Computed values

## tetragonal SrLu₂BeO₅ [I4/mcm]
HSE06 results
calculated least direct gap: 6.19 eV

## trigonal LiMnOF [P3m1]
r²SCAN+U results
net magnetic moment: 0.00 μB per atom

## PdGeS [P213]
r²SCAN+rVV10 results
volume: 17.1 Å³ per atom

## MnSeS [F-43m]
r²SCAN+rVV10 results
volume: 19.5 Å³ per atom

## tetragonal MoBO₄ [I4₁/amd]
r2SCAN results
bulk modulus: 261 GPa

## monoclinic SrSc₂F₈ [C2/m]
r2SCAN results
density: 4.31 g/cm³
energy above competing phases: 13 meV/atom
cohesive energy: 5.79 eV/atom

## tetragonal Zr₂FeH₅ [I4cm]
r2SCAN results
formation energy: -0.40 eV per atom

## tetragonal Ti₄FeGeSb₂ [I4/mcm]
r2SCAN results
largest atomic moment: 2.79 μB
magnetisation: 0.00 T
size of the spin polarisation at Fermi level: 0.0 %
lead of parallel spins over the best other order: -9 meV per magnetic atom

## hexagonal Ni₂Be₃Al [P6/mmm]
r2SCAN results
net magnetic moment: 0.00 μB per atom

## tetragonal Fe₂GeO₅ [I4₁/amd]
a learned potential, which relaxed it where DFT didn't results
volume, as a learned potential alone relaxes it: 11.80 Å³ per atom
formation energy, as a learned potential alone relaxes it: -1.770 eV per atom
energy above rivals, as a learned potential alone relaxes it: 78 meV per atom

## tetragonal CrOF [P4₁2₁2]
r²SCAN+rVV10 results
net magnetic moment: 0.00 μB per atom

## orthorhombic BaPbSi₂O₆ [Cmcm]
r2SCAN results
net magnetic moment: 0.00 μB per atom

## orthorhombic K₂AgSb [Cmcm]
PBE results
calculated least direct gap: 1.39 eV

## cubic MnNi₂Be [Fm3̄m]
r2SCAN results
formation energy: -0.29 eV per atom

## orthorhombic ScCuSi [Pnma]
PBE results
shear modulus: 63 GPa
Young's modulus: 159 GPa

## rhombohedral Ra₂AcBiO₆ [R3̄]
r²SCANh results
calculated least direct gap: 3.83 eV
density: 9.02 g/cm³
energy above competing phases: -76 meV/atom

## ZrTaS3 [P6322]
HSE06 results
calculated band gap: 0.15 eV

## NaH2BCO5 [P21]
r2SCAN results
electronic permittivity by r2SCAN: 2.35

## trigonal LiY₂PS₂ [P3̄m1]
r²SCAN+rVV10 results
net magnetic moment: 0.00 μB per atom

## tetragonal Er₂MgGe₂ [P4/mbm]
r2SCAN results
volume: 21.6 Å³ per atom

## L12 TaIr₃ [Pm3̄m]
r2SCAN results
volume: 14.8 Å³ per atom
measured: volume = 14.67 Å³/atom (diffraction)

## monoclinic Mg₅ZnAs₄ [C2]
HSE06 results
calculated least direct gap: 1.08 eV

## Zr2C [R-3m]
rev-vdW-DF2 results
net magnetic moment: 0.00 μB per atom

## rhombohedral Ni₂TiRuO₆ [R3]
r2SCAN results
formation energy: -1.78 eV per atom

## orthorhombic Ba₂FeN₃ [Cmce]
r2SCAN results
formation energy: -0.63 eV per atom

## Sn2ClF7 [P4mm]
r²SCAN+rVV10 results
formation energy: -2.48 eV per atom

## tetragonal CsGa₃ [I4̄m2]
r2SCAN results
density: 5.45 g/cm³
energy above competing phases: -39 meV/atom
cohesive energy: 2.53 eV/atom

## tetragonal PaPtSi [I4₁md]
r2SCAN results
remark: the magnetic order is undecided
largest atomic moment: 0.24 μB
magnetisation: 0.07 T
size of the spin polarisation at Fermi level: 21 %
lead of parallel spins over the best other order: 2 meV per magnetic atom

## tetragonal TlCuS [P4/nmm]
r2SCAN results
Debye mean of the sound speeds: 1.22 km/s
highest sound speed in any direction: 2.81 km/s
lowest sound speed in any direction: 0.93 km/s
acoustic impedance of a polycrystal: 17.5 MRayl
least lattice thermal conductivity at 300 K by Cahill's model: 0.32 W/(m K)

## VB3O6 [P21/m]
r²SCAN+U results
formation energy: -2.50 eV per atom

## hexagonal Mg₇Zn₆ [P6/mmm]
r2SCAN results
volume: 18.2 Å³ per atom

## tetragonal K₂MgCrF₆ [I4/mmm]
HSE06 results
narrowing of the HSE06 gap on aligning the spins: 0.06 eV
HSE06 gap with parallel spins: 4.27 eV